Calculated properties

Formula & Space group & System & Functional & Remark & Volume per atom [A^3/atom] & expt. \\
\hline
L12 NbIr$_{3}$ & - & under biaxial strain of +2.25% in the (001) plane & DFT-PBEsol & - & 15.0 & unstrained NbIr3 (Pm-3m): volume = 14.72 Å³/atom (diffraction) \\
ordered Hg$_{0.75}$Zn$_{0.25}$Se$_{0.25}$Te$_{0.75}$ & No. 160 & - & DFT-r2SCAN & - & 32.2 & - \\
Hf2NbC3 & P-3m1 & -0.8% uniaxial strain along [0001] & MACE-MPA-0 (machine-learned potential) & - & 12.1 & - \\
Sc$_{2}$HfAu$_{2}$ & No. 164 & - & DFT-HSE06 & - & 22.1 & - \\
NiAuBi$_{2}$ & No. 164 & - & DFT (LDA) & - & 21.5 & - \\
ZrVCr4 & F-43m & - & DFT-PBEsol & - & 13.4 & - \\
Ca5VO6 & C2/m & -1% uniaxial strain along [010] & r2SCANh & not the ground state & 12.9 & - \\
hexagonal indium mononitride & - & under biaxial strain of -4.5% in the (10-10) plane & DFT (LDA) & - & 14.2 & unstrained InN (P63mc): volume = 15.39 Å³/atom (diffraction) \\